Q: What does PBEsol give for NaCa2AlS4 in I-42m, No. 121 (remark: doubtful: the cell is unstable against strain in DFT)?
A: The elastic constant C11 is 81.62 GPa, the elastic constant C12 is 28.46 GPa, the elastic constant C13 is 24.65 GPa, the elastic constant C33 is 18.83 GPa and the elastic constant C44 is 7.91 GPa.

Q: What does rev-vdW-DF2 give for AgCuAsO4 in I-4, No. 82 (+1.5% [100]/[001] shear strain)?
A: The largest spin moment on one atom is 0.534 μB.

Task: estimate the PBEsol result for SrO (strontium oxide) in P6_3/mmc, No. 194.
Answer: highest zone-centre vibration of the computed cell 470.1 cm⁻¹

Q: What does PET-OMat-S (machine-learned potential) give for Pt2Ga2Al in P-3m1, No. 164?
A: The volume is 17 Å³ per atom.

Task: estimate the r2SCAN result for MgZn2S3 in P3m1, No. 156 ((0001) in-plane biaxial strain of +1%).
Answer: energy relative to the unstrained cell 1.683 meV/atom and mean in-plane stress, positive in tension 1.376 GPa

Q: What does GAM give for Cs2Sn2O3 in R-3m?
A: The hole mass (harmonic mean over directions) is 0.278 m_e, the shear modulus (Hill average) is 15.30 GPa, the Young's modulus (Hill average) is 36.70 GPa, the elastic constant C11 is 68.53 GPa and the elastic constant C12 is 18.06 GPa.

Task: estimate the PBEsol result for BaFI in P-6m2.
Answer: volume 29 Å³ per atom
When BaFI (P4/nmm) is measured, the volume is 28.74 Å³/atom (diffraction).

Q: What does MACE-MPA-0 (machine-learned potential) give for LaGa2Ge2 in P-3m1, No. 164 (remark: without LO-TO splitting)?
A: The highest zone-center phonon is 172 cm⁻¹.

Q: What does PBEsol give for Si5Ge in P3m1, No. 156?
A: The volume is 20 Å³ per atom.

Q: What does r2SCAN give for NaBC in P-6m2?
A: The electron effective mass is 0.33 electron masses.

Q: What does WC give for ZrIr2Zn in P4/mmm, No. 123 ((110) in-plane biaxial strain of -1.5%)?
A: The density of states within about 0.2 eV of the Fermi level is 0.218 states/eV per atom and the mean Fermi velocity is 5.555 10⁵ m/s.

Q: What does MGGAC give for WSi3C4 in Amm2 (-4.5% biaxial strain in the (001) plane, other dimensions held)?
A: The computed band gap is 0.0 eV.